compound  symmetry  system  functional  result  measured
YAuGe  P63mc  -  r²SCAN0  lattice parameter a 4.415 angstrom; cell parameter along the c axis 7.336 angstrom  a = 4.406, c = 7.301 Å (single crystal, 295 K, single-crystal X-ray diffraction)
Fe2As  P4/nmm  -  PBE+U  volume per atom 15.5 Å3/atom  volume = 13.10 Å³/atom (diffraction)
scheelite LiYF4  -  -  DFT-PBE  volume per atom 12.3 Å3/atom  volume = 11.93 Å³/atom (diffraction)
CaZnOS  P63mc  -  r²SCANh  theoretical band-gap energy 4.07 eV  band gap = 4.27 eV (powder, diffuse reflectance)
BiTeCl  P63mc  on the r2SCAN+rVV10 structure  TASK  theoretical smallest direct gap 2.19 eV  band gap = 0.77 eV (an absorption edge that doping may raise slightly, at 5 K, by infrared transmission, on thin flakes)
YAu3  Pmmn  -  hybrid DFT (HSE06)  volume per atom 19.8 Å3/atom  -
Pb4(BO3)2(SO4)  P21/c  -  RPBE  volume per atom 16.9 Å3/atom  volume = 14.55 Å³/atom (294 K, diffraction)
Pd3P2S8  P-3m1  -  vdW-DF-cx  formation enthalpy -0.32 eV atom⁻¹  -
CsCl-type CsI  Pm-3m  -  LAK  elastic modulus C33 27.1 GPa; elastic modulus C44 7.4 GPa; elastic modulus C66 7.4 GPa  C44 = 6.29 GPa (CsCl type, single crystal, 298 K, adiabatic)
trirutile NiTa2O6  -  -  PBE+D3  static relative permittivity 32.4  static permittivity = 25 (ceramic, at microwave frequencies)
rock-salt MnO  Fm-3m  -  revTPSS  formation enthalpy -1.36 eV atom⁻¹  formation enthalpy = -385.22 kJ/mol (manganosite, 298 K, calorimetry)
BiTaO4  Pnna  -  r²SCAN0  volume per atom 13.6 Å3/atom  volume = 13.72 Å³/atom (diffraction)